Pd₃Bi (Pmma, #51) by DFT (r2SCAN) -> calculated E_g 0.0 eV
Pd8In2Se (Immm) by hybrid DFT (HSE06) -> calculated E_g 0.0 eV
Zr2GaN (R-3m) by DFT (r2SCAN) -> calculated E_g 0.0 eV
C₂₄H₁₂F₈I₂N₆O₂ (P1̄, #2) by hybrid DFT (HSE06) -> calculated E_g 2.7 eV
Pb₂IF₃ (Cmcm, #63) by hybrid DFT (HSE06) -> calculated E_g 3.9 eV
C12H16N2O (P-1) by hybrid DFT (HSE06) -> calculated E_g 3.8 eV
Sr₃AuSn₃ (C2/m, #12) by DFT (r2SCAN) -> calculated E_g 0.0 eV
Na3LiMn2O6 (C2/m) by hybrid DFT (HSE06) -> calculated E_g 3.7 eV
ZrIBr (P2₁/m, #11) by r2SCAN+rVV10 -> calculated E_g 0.2 eV
CuAu-ordered Ga₂AsP by GW (G₀W₀@r2SCAN) -> calculated E_g 2.0 eV; vs experiment: Ga2AsP (alloy, F-43m): band gap = 2.0 eV (300 K)
Ag₂MnInS₄ (I4̄, #82) by hybrid DFT (HSE06) -> calculated E_g 0.0 eV
NaNbOCl₄ (C2, #5) by hybrid DFT (HSE06) -> calculated E_g 3.5 eV